{"formula": "O7 Si2 Y2", "sg": "P21/m", "case": "+1% biaxial strain in the (010) plane", "xc": "GGA-PBEsol", "volume [Å³ per atom]": 12.9, "experimental value": "unstrained O7 Si2 Y2 (P21/m): volume 12.79 Å³/atom (diffraction)"}
{"formula": "Ca2Al3Ga5", "sg": "C222", "xc": "r2SCAN+SOC", "volume [Å³ per atom]": 19.8}
{"formula": "IrCu2Al4", "sg": "Cmmm", "case": "at 4.5 GPa", "xc": "r²SCAN", "volume [Å³ per atom]": 13.9}
{"formula": "C4 Pb7 Si1", "sg": "P3m1", "case": "at 8 GPa", "xc": "r2SCAN+rVV10", "volume [Å³ per atom]": 21.0}
{"formula": "ordered Mg0.25Zn0.75Te", "sg": "P-43m", "xc": "GGA-PBEsol", "volume [Å³ per atom]": 29.3}
{"formula": "Co1 Pd2", "sg": "Immm", "case": "+2.25% biaxial strain in the (001) plane", "xc": "GGA-PBEsol", "volume [Å³ per atom]": 13.7}
{"formula": "Gd1 Ge2 In4 Ni1", "sg": "R-3m", "xc": "MACE-MPA-0 (machine-learned potential)", "volume [Å³ per atom]": 23.0}
{"formula": "Hf1 Pd1 S6 Zr1", "sg": "P1", "case": "+2% biaxial strain in the (010) plane", "xc": "r2SCAN+D3(BJ)", "volume [Å³ per atom]": 20.3}
{"formula": "Ge1 S4 Se6 Sn4", "sg": "P3m1", "case": "+3.6% uniaxial strain along [0001]", "xc": "MACE-MPA-0+D3(BJ) (machine-learned potential)", "volume [Å³ per atom]": 24.4}
{"formula": "Co2 Sc2 Zr3", "sg": "C2/m", "case": "at 6 GPa", "xc": "GGA-PBEsol", "volume [Å³ per atom]": 17.9}
{"formula": "Mg3SnSe4", "sg": "I-42m", "xc": "r²SCAN", "volume [Å³ per atom]": 28.9}
{"formula": "Cu2InGaS4", "sg": "I-42m", "xc": "PET-MAD-S 1.6+D3(BJ) (machine-learned potential)", "volume [Å³ per atom]": 19.5}
{"formula": "Cr2 Hf1 V5", "sg": "I4/mmm", "xc": "SevenNet-l3i5 (machine-learned potential)", "volume [Å³ per atom]": 14.0}
{"formula": "Au3 Nb1 Se1 Te3", "sg": "R3m", "xc": "GGA-PBEsol", "volume [Å³ per atom]": 28.9}
{"formula": "L12 Pt3Sn", "xc": "r²SCAN", "volume [Å³ per atom]": 16.4, "experimental value": "volume 16.00 Å³/atom (diffraction)"}
{"formula": "Ag1 Nb1 O3", "sg": "C2/m", "xc": "PET-OMAD-S+D3(BJ) (machine-learned potential)", "volume [Å³ per atom]": 12.6, "experimental value": "Ag1 Nb1 O3 (Pbcm): volume 12.15 Å³/atom (292 K, diffraction)"}